DFT results

crystal & space group & case & lab value & method & remark & result \\
\hline
tetragonal WReO$_{6}$ & P4/mmm & under 6 GPa pressure & - & revTPSS & - & total DOS at the Fermi energy 0.160 states/eV per atom \\
cubic niobium nitride & Fm$\bar{3}$m & - & bulk modulus = 319 GPa (on a polycrystal) & DFT-PBE & - & bulk modulus 309 GPa \\
HfTi3O8 & Amm2 & - & - & DFT-PBEsol & - & ρ 5.688 g cm⁻³; average nearest-neighbor distance ⟨d$_{NN}$⟩ 1.882 Å; unit-cell parameter a 3.723 Å; length of lattice vector b 6.246 Å; unit-cell parameter c 11.30 Å; average distance from the Ti site to its 4 nearest neighbors 1.899 Å \\
K2BiNbO6 & Fm-3m & - & - & MACE-MPA-0 (machine-learned potential) & - & lowest optical phonon frequency at Γ (imaginary shown as negative) 86.15 cm-1 \\
monoclinic YScGa$_{2}$N$_{4}$ & Cm & - & - & DFT-r2SCAN & doubtful & reciprocal of the direction-averaged inverse hole effective mass 0.571 mₑ \\
RuRhNiAl & F-43m & - & - & PET-OMat-S (machine-learned potential) & - & volume 13.1 Å³ per atom \\
monoclinic ZrWO$_{5}$ & Pm & - & - & DFT (LDA) & - & calculated direct gap E$_{g}$,dir 0.880 eV \\
cubic Zr$_{3}$InN$_{4}$ & Pm$\bar{3}$m & - & - & SevenNet-l3i5 (machine-learned potential) & without LO-TO splitting & highest optical phonon frequency at Γ 412 cm-1 \\
alpha-NaOH & Cmcm & +4.5% biaxial strain in the (001) plane & - & PET-OMat-S (machine-learned potential) & - & elastic strain energy 7.097 meV atom⁻¹; average in-plane stress (tensile positive) 1.997 GPa \\
GaAl4As5 & Imm2 & - & - & PBEsol+D3 & - & calculated E$_{g}$ 1.30 eV \\
monoclinic MnNi$_{3}$F$_{8}$ & P2/m & - & - & DFT-PBEsol & - & volume 11.3 Å³ per atom \\
Lu2FeGa8 & P4/mmm & - & - & PET-OMat-S (machine-learned potential) & - & volume 17.7 Å³ per atom \\
TiAlI6 & R3 & - & - & B3LYP & - & maximum spin magnetic moment on a single atom 0.878 Bohr magnetons \\
orthorhombic ordered Sc$_{0.8}$Ga$_{0.2}$N & Immm & - & - & SevenNet-0 (machine-learned potential) & - & volume 11.1 Å³ per atom \\
orthorhombic MnFe$_{2}$ & Fmmm & ε$_{biax}$ = -4.5% in the (001) plane, all other strains zero & - & DFT-r2SCAN & - & calculated E$_{g}$ 0.00 eV \\
tetragonal Ca$_{2}$BiTaO$_{6}$ & I4/m & under 2.5 GPa pressure & - & DFT-PBE & - & volume 14.2 Å³ per atom \\
Ge2ZrSnO6 & R3m & +2% biaxial strain in the (10-10) plane, other dimensions held & - & DFT (LDA) & - & elastic strain energy 8.538 meV atom⁻¹; average in-plane stress (tensile positive) 5.122 GPa \\
CdI2-type hafnium diselenide & - & +3% (0001) biaxial strain & unstrained HfSe2 (1T, P-3m1): smallest direct gap = 2.02 eV (reflectivity) & PBE+D3(BJ) & - & calculated direct gap E$_{g}$,dir 1.146 eV \\
rhombohedral Cd$_{2}$PI & R3m & -1.5% (0001) biaxial strain & - & PET-OMat-S+D3(BJ) (machine-learned potential) & - & elastic strain energy 4.258 meV atom⁻¹; average in-plane stress (tensile positive) -1.488 GPa \\
tetragonal NiRu & P4/mmm & keeping the NiFe lattice & - & DFT-PBEsol & - & polycrystalline shear wave velocity 3.887 km s⁻¹; Debye temperature derived from elastic moduli 586.5 K \\
rhombohedral Zr$_{2}$CO & R$\bar{3}$m & - & - & SevenNet-l3i5 (machine-learned potential) & - & Voigt–Reuss–Hill shear modulus 78.65 GPa; Hill Young's modulus E$_{H}$ 208.6 GPa; elastic tensor component C$_{11}$ 334.9 GPa; elastic tensor component C$_{12}$ 168.0 GPa; elastic tensor component C$_{13}$ 136.3 GPa; elastic tensor component C$_{33}$ 265.9 GPa \\
tetragonal barium titanate & - & -1% [001] uniaxial strain & - & rigid-ion Morse (force field) & doubtful & elastic strain energy 0.546 meV atom⁻¹; stress along the uniaxial loading direction (positive for tension) -1.373 GPa \\
Ta5TiC6 & C2/m & - & - & DFT-r2SCAN & - & shortest Ti nearest-neighbour distance 2.207 Å; d$_{max}$ from Ti to its first coordination shell 2.212 Å \\
trigonal ScGe$_{2}$SbTe$_{5}$ & P3m1 & -1.2% (0001) biaxial strain & - & rev-vdW-DF2 & - & out-of-plane strain normal to (0001) 0.977 % \\
1T-palladium ditelluride & - & sheared by +2.25% between the [1$\bar{1}$00] and [0001] axes & - & PET-OMAD-S (machine-learned potential) & without LO-TO splitting & highest optical phonon frequency at Γ 181 cm-1 \\
orthorhombic ordered Ga$_{0.5}$Al$_{0.5}$As$_{0.5}$Sb$_{0.5}$ & Pmm2 & - & - & DFT-PBE & doubtful: the gap is so narrow that the bands may be crossed or inverted & calculated direct gap E$_{g}$,dir 0.204 eV \\
nitratine (sodium nitrate) & R$\bar{3}$c & sheared by +1.5% between the [0001] and [11$\bar{2}$0] axes & - & DFT (LDA) & doubtful & reciprocal of the direction-averaged inverse hole effective mass 6.548 mₑ \\
willemite-II Si3N4 & I-43d & - & Si3N4 (P63/m): volume = 10.39 Å³/atom (150 K, diffraction) & MACE-MPA-0 (machine-learned potential) & - & volume 9.8 Å³ per atom \\
HfO2 & P42/nmc & at 4 GPa & HfO2 (monoclinic, P21/c) at ambient pressure: smallest direct gap = 5.61 eV (powder, 300 K, diffuse reflectance) & WC+SOC & - & calculated direct gap E$_{g}$,dir 4.615 eV \\
GeBi3SbTe7 & P3m1 & -1.2% biaxial strain in the (0001) plane & - & r²SCAN+rVV10 & - & unit-cell parameter a 4.287 Å; unit-cell parameter c 24.71 Å; ρ 7.240 g cm⁻³; average nearest-neighbor distance ⟨d$_{NN}$⟩ 3.037 Å; shortest Te nearest-neighbour distance 2.981 Å; d$_{max}$ from Te to its first coordination shell 3.256 Å \\
Zr3V2CN4 & R-3m & on the lattice of Ti3V2CN4 & - & DFT-PBE & - & calculated E$_{g}$ 0.00 eV \\
monoclinic Hf$_{2}$TiMoC$_{4}$ & C2/m & - & - & DFT-r2SCAN & - & volume 11.3 Å³ per atom \\